Q: What does revPBE give for rhombohedral AlGa2ScO6 [R3] (+1.2% shear strain between [11-20] and [1-100])?
A: The effective mass of electrons is 0.37 m0.

When unstrained VO (Fm-3m) is measured, the volume is 8.74 Å³/atom (diffraction).
Q: What does MACE-MPA-0 (machine-learned potential) give for rock-salt VO [Fm-3m] (+1.5% biaxial strain in the (110) plane)?
A: The average volume per atom is 11.2 Å^3/atom.

Q: What does WC give for orthorhombic NbZr2CN2 [Immm] (on the lattice of Ti2NbCN2)?
A: The electronic density of states near the Fermi level (within about 0.2 eV) is 0.282 states/eV per atom.

Task: estimate the DFT-PBEsol result for monoclinic Ti2MnS2Se2 [C2/m].
Answer: magnetization M 0.48 μB per atom

Task: estimate the HSE06@PBE result for orthorhombic AlIn2PAs2 [Imm2] (+4.5% shear strain between [010] and [001]).
Answer: computed VBM–CBM gap 1.21 eV

Task: estimate the MACE-MPA-0 (machine-learned potential) result for PbFe2TiO6 [R3].
Answer: wavenumber of the lowest-lying optical phonon at the Brillouin zone centre (negative if imaginary) 83.98 cm^-1

Task: estimate the GFN1-xTB (tight binding) result for orthorhombic W2NbTaSe8 [Pmm2] (-3.6% biaxial strain in the (010) plane, other dimensions held).
Answer: electronic density of states near the Fermi level (within about 0.4 eV) 0.524 states/eV per atom, E_strain 26.50 meV/atom and mean in-plane normal stress in the tension-positive convention -6.530 GPa

Experimentally, ZrPbO3 (Pbam) has a volume of 14.27 Å³/atom (100 K, diffraction).
Q: What does MACE-MPA-0 (machine-learned potential) give for tetragonal ZrPbO3 [P4mm]?
A: The average volume per atom is 15.2 Å^3/atom.

Q: What does MACE-MPA-0+D3(BJ) (machine-learned potential) give for monoclinic AlGa7N8 [Cm]?
A: The average volume per atom is 11.3 Å^3/atom.

Task: estimate the DFT-PBEsol result for monoclinic SnHfSr2O6 [C2/m].
Answer: formation energy per atom -2.94 eV/atom

Task: estimate the DFT-PBEsol result for rhombohedral Ge2SSe [R-3m] (remark: without LO-TO splitting).
Answer: highest phonon wavenumber at q = 0 (without LO–TO splitting) 198 cm^-1

Q: What does LAK give for 1T-HfS2 (+2.25% shear strain between [1-100] and [0001])?
A: The hole eff. mass (directional harmonic avg.) is 0.674 m0.

Task: estimate the DFT-PBEsol result for hexagonal Ag6MgP4 [P-6m2].
Answer: crystal density 7.144 g/cm³, ⟨dNN⟩ 2.625 Å, unit-cell edge length a 8.359 Å, c lattice constant 3.056 Å and average distance from the Ag site to its first coordination shell 2.675 Å

Task: estimate the PBEsol+SOC result for a sheet of GaInSe3 (remark: doubtful).
Answer: electron affinity χ 5.84 eV

Task: estimate the PET-OMat-S+D3(BJ) (machine-learned potential) result for orthorhombic PbSi3Ge4 [Amm2].
Answer: bulk modulus B0 57 GPa

Task: estimate the DFT-PBEsol result for rhombohedral GaInPAs [R3m].
Answer: wavenumber of the lowest-lying optical phonon at the Brillouin zone centre (negative if imaginary) 52.60 cm^-1